DFT results

PET-OMat-S (machine-learned potential) run on CaMg₂Ge₂ (space group I4/mmm, tetragonal) finished: minimum optical phonon frequency ω_min at the Γ point (imaginary modes negative) = 76.17 cm^-1
vdW-DF-cx run on Rb₄HgP₂ (space group R-3m, rhombohedral) (remark: without LO-TO splitting) finished: highest Γ-point phonon frequency = 352 cm^-1
HSE06+D3 run on CO₂ (carbon dioxide) (space group Pnma, orthorhombic), under an applied pressure of 2 GPa (remark: without LO-TO splitting) finished: highest Γ-point phonon frequency = 2491 cm^-1; vs observed: CO2 (alpha-CO2 (cubic), Pa-3): highest zone-centre phonon 2344 cm⁻¹ (film, 65 K, infrared transmission spectroscopy)
PBEsol run on RuFeCo₄ (space group Pmmm, orthorhombic) finished: V/N = 10.9 Å^3/atom